DFT results

PBE+U gives FeCa₂F₆ in Cmce a mean atomic volume of 13.5 Å3/atom. PBEsol gives ordered SnHf₀.₅Ti₀.₅O₃ in Amm2 an a of 7.823 Å, a b of 5.735 Å, a length of lattice vector c of 5.927 Å, a ρ_calc of 6.991 g/cm³, a mean NN distance of 1.969 Å and a distance from oxygen to the closest atom in its first coordination shell of 1.825 Å. LAK gives TiO2 in Fd-3m (+2.4% biaxial strain in the (001) plane) a mean atomic volume of 25.1 Å3/atom. In the lab, unstrained TiO2 (P42/mnm) shows a volume of 10.38 Å³/atom (diffraction). PBEsol predicts that ordered In₀.₇₅Al₀.₂₅N in C2/m (uniaxially strained by -1% along [001]) has a first-shell Al bond distance (max.) of 2.283 Å and a strain averaged over the two transverse directions of 0.324 %. PBE+D4 gives ZnTe in R3m a mean atomic volume of 28.6 Å3/atom. In the lab, ZnTe (F-43m) shows a volume of 28.08 Å³/atom (diffraction). r2SCAN gives Zn₃CaO₄ in Amm2 (-1% (010) biaxial strain) (remark: doubtful) a reciprocal of the direction-averaged inverse hole effective mass of 0.844 m_0. PBEsol predicts that Cu2GaAlO4 in P-3m1 (+2% uniaxial strain along [0001]) has a calculated Eg^dir of 1.944 eV. PBEsol predicts that rock-salt SnTe in Fm-3m (+1.5% biaxial strain in the (001) plane) has a strain energy of 5.746 meV atom⁻¹ and a ⟨σ∥⟩ (tension positive) of 1.907 GPa. r2SCAN predicts that Ta4WHf2C7 in Cm has a ρ_calc of 14.09 g/cm³, a mean NN distance of 2.215 Å, an a of 13.89 Å, a b of 3.174 Å, a length of lattice vector c of 7.785 Å and a β (conventional cell) of 112.1 °. GW (G0W0@LDA) gives ordered CsCl₀.₅Br₀.₅ in P4/mmm a calculated Eg^dir of 7.002 eV. HSEsol predicts that cubic MnRb₂F₆ (-0.8% (111) biaxial strain) has a calculated bandgap of 5.57 eV. rev-vdW-DF2 predicts that Hf₂InLiO₆ in Pmm2 (P = 6 GPa) has a calculated bandgap of 2.24 eV. r2SCAN+rVV10 predicts that PbZnPdRu in P4mm (+0.8% (001) biaxial strain) has a mean atomic volume of 16.2 Å3/atom. PBEsol gives Ca6SnGeO2 in I4/mmm an a of 6.681 Å, a length of lattice vector c of 9.472 Å, a ρ_calc of 3.643 g/cm³ and a mean NN distance of 2.559 Å. PBE gives Li₂CSe₃ in P6₃/mcm a DOS within ~0.4 eV of EF of 0.178 states/eV per atom. PBEsol predicts that MnCo in R3̄m (strained +2.4% in shear between [112̄0] and [0001]) (remark: doubtful) has a maximum spin magnetic moment on a single atom of 0.000 Bohr magnetons, a strain energy of 2.671 meV atom⁻¹ and a shearing stress (τ) of 3.531 GPa. PBE gives Ga5P4As in I-4m2 a ρ_calc of 4.258 g/cm³, a mean NN distance of 2.396 Å, an a of 3.924 Å, a length of lattice vector c of 27.73 Å and a ⟨d⟩ from the Ga site to its 4 NNs of 2.403 Å. WC gives Sn₂GeSe₃ in P3̄m1 a calculated bandgap of 0.00 eV. PBEsol gives MoNbCN in C2 (-3% (001) biaxial strain) a first-shell C bond distance (max.) of 2.254 Å and an out-of-plane strain ε⊥ for the (001) orientation of 2.130 %. PBE+D3 predicts that beta-InSe in P63/mmc (-4.5% biaxial strain in the (0001) plane) (remark: without LO-TO splitting) has a highest-frequency Γ mode without LO–TO splitting of 240 cm^-1. Measurements on unstrained InSe (P63/mmc) find a highest zone-centre phonon of 227 cm⁻¹ (micro-Raman at room temperature). PBEsol gives ordered Cd₀.₂₅Zn₀.₇₅Se₀.₇₅Te₀.₂₅ in Cm (uniaxially strained by -3.6% along [010]) a strain energy of 6.972 meV atom⁻¹ and a uniaxial stress (tension positive) of -2.427 GPa. PBEsol gives Be₂CdN₂ in P3̄m1 (lattice fixed to that of MgBe₂N₂) a reciprocal of the direction-averaged inverse hole effective mass of 0.557 m_0. GLLB-SC predicts that ZnPbMgS₃ in Imm2 has a reciprocal of the direction-averaged inverse hole effective mass of 0.367 m_0. r2SCAN+rVV10 predicts that MoNaN₃ in Pm3̄m (remark: doubtful) has a DOS within ~0.2 eV of EF of 0.564 states/eV per atom.